First-principles data

[GGA-PBEsol] ZrSi (space group Cmmm): density of states within about 0.2 eV of the Fermi level = 0.470 states/eV per atom, mean Fermi velocity = 4.746 10⁵ m/s
[GGA-PBE] AlSc2InN4 (space group P-4m2), -1.5% uniaxial strain along [100]: hole mass (harmonic mean over directions) = 1.084 m_e, energy relative to the unstrained cell = 1.518 meV/atom, uniaxial stress, positive in tension = -2.302 GPa
[DFT-LDA] SnBiBr (space group P3m1): mean Fermi velocity = 3.580 10⁵ m/s
[GGA-PBE] Co3Fe2Y5Ge (space group Cmcm): formation energy = -0.3 eV/atom
[rigid-ion Morse (force field)] ZnMgO2 (space group P-3m1), +1.2% uniaxial strain along [11-20]: energy relative to the unstrained cell = 1.099 meV/atom, uniaxial stress, positive in tension = 3.130 GPa
[GGA-PBEsol] Hg4S2SeTe (space group P3m1) (remark: without LO-TO splitting): highest zone-center phonon = 255 cm-1
[DFT-LDA] Ac2ZnHg (space group Fm-3m) (remark: doubtful): mean Fermi velocity = 4.449 10⁵ m/s
[PET-MAD-S 1.6 (machine-learned potential)] GaBPSb (space group P3m1), +1.6% biaxial strain in the (10-10) plane: lowest optical phonon at the zone centre (negative if imaginary) = 86.30 cm⁻¹
[PET-OMat-S (machine-learned potential)] WZrC2 (space group P-6m2), -2% biaxial strain in the (0001) plane: lowest optical phonon at the zone centre (negative if imaginary) = 150.4 cm⁻¹
[GGA-PBEsol] Gd2SiWO8 (space group I-4), at 2 GPa: largest spin moment on one atom = 6.787 μB
[GGA-PBE] ZnPb4S4Se (space group Cm): formation energy = -0.6 eV/atom
[PET-OMAD-S (machine-learned potential)] GeBi2Te4, two-dimensional structure, -0.5% biaxial strain in its plane (remark: without LO-TO splitting): highest zone-center phonon = 175 cm-1
[PBE+U] VCu2OF4 (space group Cmcm): formation energy = -2.1 eV/atom
[r²SCAN] AgLiCl2 (space group R-3m): hole mass (harmonic mean over directions) = 1.072 m_e
[GGA-PBE] wurtzite cadmium telluride (space group P63mc), started as Cmc21: bulk modulus = 35 GPa [experiment: CdTe (4-coordinated): bulk modulus = 42 GPa]
[GGA-PBE] TiSi2O6 (space group C2): density = 2.400 g/cm³, mean distance to the nearest neighbour = 1.653 Å, lattice constant a = 9.480 Å, lattice constant b = 5.058 Å, lattice constant c = 5.774 Å, β of the conventional cell = 91.17 °
[revPBE] SC16 gallium arsenide, at 1 GPa: volume = 23 Å³/atom [experiment: GaAs (F-43m) at ambient pressure: volume = 22.59 Å³/atom (diffraction)]
[vdW-DF-C09] Ti2Ta5C6Si (space group R3m): density of states within about 0.4 eV of the Fermi level = 0.404 states/eV per atom
[revTPSS] cubic double perovskite barium bismuthate: volume = 17 Å³/atom [experiment: volume = 16.90 Å³/atom (diffraction)]
[r²SCAN] Pd2LaGe2 (space group I4/mmm), -1.5% uniaxial strain along [001]: lattice constant a = 4.410 Å, lattice constant c = 9.976 Å, density = 8.509 g/cm³, mean distance to the nearest neighbour = 2.676 Å, shortest distance from La to its first shell of neighbours = 3.329 Å, longest distance from La to its first shell of neighbours = 3.358 Å [experiment: unstrained Pd2LaGe2 (CeAl2Ga2 type, I4/mmm): a = 4.338, c = 10.063 Å]
[optB88-vdW] molybdenum (Mo) (space group Im-3m), +1.5% biaxial strain in the (001) plane, other dimensions held: density of states within about 0.2 eV of the Fermi level = 0.652 states/eV per atom, mean Fermi velocity = 7.739 10⁵ m/s
[r²SCAN] In4BP5 (space group Cm), -2% biaxial strain in the (001) plane: lattice constant a = 12.86 Å, lattice constant b = 3.881 Å, lattice constant c = 9.822 Å, density = 4.755 g/cm³, mean distance to the nearest neighbour = 2.314 Å, shortest distance from In to its first shell of neighbours = 2.496 Å
[optB86b-vdW] Mg2ZrTiS6 (space group R3) (remark: doubtful: it includes the strain energy of another functional's geometry): formation energy = -1.6 eV/atom
[SevenNet-l3i5+D3(BJ) (machine-learned potential)] GaSc3N4 (space group P-3m1): volume = 13 Å³/atom
[r²SCAN] MgKCsS2 (space group P-4m2): volume = 31 Å³/atom
[GGA-PBE] titanium orthosilicate (TiSiO4) (space group Cmmm): electron effective mass = 0.84 m_e
[PET-OMat-S (machine-learned potential)] CsCNS (space group Pnma), -0.5% biaxial strain in the (001) plane: volume = 28 Å³/atom [experiment: unstrained CsCNS (Pnma): volume = 26.31 Å³/atom (diffraction)]
[PBE+D3(BJ)] P5Cl2 (space group R-3m): volume = 18 Å³/atom
[GGA-PBE] boron nitride (BN), two-dimensional structure, +2% biaxial strain in its plane: energy relative to the unstrained cell = 22.86 meV/atom, mean in-plane stress, positive in tension = 6.444 N/m
[r²SCAN] LiAsSe2 (space group Cc) (remark: doubtful): electron effective mass = 0.27 m_e
[MS2] WC-type tantalum nitride: volume = 11 Å³/atom [experiment: volume = 10.78 Å³/atom (diffraction)]
[TPSS] VHfO4 (space group R-3m) (remark: doubtful: it includes the strain energy of another functional's geometry): formation energy = -2.8 eV/atom